Q: What does PET-OMat-S (machine-learned potential) give for Pb3Ge13 (No. 156) (remark: without LO-TO splitting)?
A: The highest zone-center phonon is 253 cm-1.

Q: What does PET-OMat-S (machine-learned potential) give for B2 SiRu ((001) biaxial strain, ε = +0.8%) (remark: without LO-TO splitting)?
A: The highest zone-center phonon is 221 cm-1.

Task: estimate the MACE-MPA-0+D3(BJ) (machine-learned potential) result for Sb2OSe2 (No. 129) (remark: without LO-TO splitting).
Answer: highest zone-center phonon 345 cm-1

Q: What does TPSS give for ordered Sn0.5Ge0.5O2 (No. 65) ((001) biaxial strain, ε = +1%) (remark: without LO-TO splitting)?
A: The highest zone-center phonon is 762 cm-1.

Q: What does DFT-PBE give for B1 lithium fluoride ((001) biaxial strain, ε = -0.5%) (remark: without LO-TO splitting)?
A: The highest zone-center phonon is 286 cm-1.
In experiments on unstrained LiF (Fm-3m), the highest zone-centre phonon is 305.2 cm⁻¹.

Q: What does SevenNet-l3i5 (machine-learned potential) give for Ti2SnBaO6 (No. 38) (remark: without LO-TO splitting)?
A: The highest zone-center phonon is 625 cm-1.

Q: What does DFT-PBE give for Rb2Mg2SbBi (No. 99) (remark: without LO-TO splitting)?
A: The highest zone-center phonon is 243 cm-1.

Q: What does DFT-PBE give for CrAgTe2 (No. 160) ((0001) biaxial strain, ε = +3%) (remark: without LO-TO splitting)?
A: The highest zone-center phonon is 206 cm-1.

Q: What does DFT-PBEsol give for AgNi (No. 166) (uniaxially strained by +1.5% along [0001], zero transverse strain) (remark: without LO-TO splitting)?
A: The highest zone-center phonon is 234 cm-1.

Q: What does MACE-MPA-0 (machine-learned potential) give for La4P2Se3 (No. 187) (remark: without LO-TO splitting)?
A: The highest zone-center phonon is 209 cm-1.

Task: estimate the PBE+D3(BJ) result for BiAgAsI (No. 160) (remark: without LO-TO splitting).
Answer: highest zone-center phonon 176 cm-1

Q: What does SevenNet-0 (machine-learned potential) give for SnGeSi2O8 (C2) (remark: without LO-TO splitting)?
A: The highest zone-center phonon is 1050 cm-1.

Q: What does PET-OMAD-S (machine-learned potential) give for PbSnGe2 (No. 25) (-2.4% equibiaxial strain in (100), other strain components zero) (remark: without LO-TO splitting)?
A: The highest zone-center phonon is 240 cm-1.

Q: What does SevenNet-l3i5 (machine-learned potential) give for Zn4Mg3O7 (No. 160) (remark: without LO-TO splitting)?
A: The highest zone-center phonon is 597 cm-1.

Task: estimate the MACE-MPA-0 (machine-learned potential) result for TaGa (No. 65) (+1.5% axial strain in the [010] direction) (remark: without LO-TO splitting).
Answer: highest zone-center phonon 200 cm-1

Q: What does CHGNet 0.3.0 (machine-learned potential) give for CuCd2MgO4 (No. 160) (remark: without LO-TO splitting)?
A: The highest zone-center phonon is 500 cm-1.

Q: What does PET-OMAD-S (machine-learned potential) give for Zn3BeS4 (No. 156) (remark: without LO-TO splitting)?
A: The highest zone-center phonon is 583 cm-1.

Task: estimate the DFT-PBEsol result for ordered Ga0.5Al0.5P0.5Sb0.5 (No. 156) (shear strain of +3.38% between the [1-100] and [0001] directions) (remark: without LO-TO splitting).
Answer: highest zone-center phonon 416 cm-1

Q: What does DFT-PBEsol give for GaScS2Se (No. 10) (remark: without LO-TO splitting)?
A: The highest zone-center phonon is 362 cm-1.

Q: What does CHGNet 0.3.0 (machine-learned potential) give for rock-salt lead(II) telluride (No. 225) (uniaxially strained by +1.5% along [111], zero transverse strain) (remark: without LO-TO splitting)?
A: The highest zone-center phonon is 34 cm-1.
As measured, unstrained PbTe (Fm-3m) has a highest zone-centre phonon of 31.69 cm⁻¹ (300 K, zone-centre TO phonon).

Q: What does MACE-MPA-0 (machine-learned potential) give for Ru2BiScO6 (No. 146) (remark: without LO-TO splitting)?
A: The highest zone-center phonon is 495 cm-1.

Q: What does PBE+D3(BJ) give for ordered SnS1.5Se0.5 (No. 156) (at 4 GPa) (remark: without LO-TO splitting)?
A: The highest zone-center phonon is 347 cm-1.

Q: What does DFT-PBEsol give for In2BaSi2 (No. 99) (remark: without LO-TO splitting)?
A: The highest zone-center phonon is 294 cm-1.

Q: What does DFT-PBEsol give for ordered Hf0.5Ti0.5O2 (No. 113) (in the HfSnO4 lattice) (remark: without LO-TO splitting)?
A: The highest zone-center phonon is 726 cm-1.

Q: What does EAM (force field) give for Fe2Co2Ni (R3m) (remark: without LO-TO splitting)?
A: The highest zone-center phonon is 291 cm-1.

Q: What does PET-OMAD-S (machine-learned potential) give for ZnHgSeTe (R3m) (remark: without LO-TO splitting)?
A: The highest zone-center phonon is 175 cm-1.

Q: What does MACE-MPA-0 (machine-learned potential) give for WGeC2 (No. 156) (remark: without LO-TO splitting)?
A: The highest zone-center phonon is 676 cm-1.

Q: What does PBE+D3(BJ) give for YBiO2Te (No. 107) (+1.6% axial strain in the [100] direction) (remark: without LO-TO splitting)?
A: The highest zone-center phonon is 459 cm-1.

Task: estimate the DFT-PBEsol result for niobium phosphide (NbP) (No. 109) ((001) biaxial strain, ε = -1%) (remark: without LO-TO splitting).
Answer: highest zone-center phonon 393 cm-1
Measurements on unstrained NbP (I41md) find a highest zone-centre phonon of 391 cm⁻¹ (single crystal, Raman at room temperature).

Task: estimate the DFT-PBE result for tetragonal lithium indium oxide (remark: without LO-TO splitting).
Answer: highest zone-center phonon 525 cm-1

Task: estimate the DFT-PBE result for GeSiO4 (Cmmm) (+3% shear strain between [010] and [100]) (remark: without LO-TO splitting).
Answer: highest zone-center phonon 844 cm-1

Q: What does GFN1-xTB (tight binding) give for ordered Si0.5Sn0.5 (No. 51) (-2% axial strain in the [010] direction) (remark: without LO-TO splitting)?
A: The highest zone-center phonon is 460 cm-1.